Computed values

Q: What does DFT (PBE) give for TiTa2NbC4 [Cmmm, #65] (biaxial ε∥ = +1.6%, (001) plane)?
A: The density of states within about 0.2 eV of the Fermi level is 0.320 states/eV per atom, the energy relative to the unstrained cell is 10.66 meV/atom and the mean in-plane stress, positive in tension is 9.678 GPa.

Task: estimate the r²SCAN+rVV10 result for cubic PdS2 (remark: doubtful: it includes the strain energy of another functional's geometry).
Answer: formation energy -0.36 eV/atom
Experimentally, PdS2 (Pbca) has a formation enthalpy of -81 kJ/mol (298 K, thermochemical tables).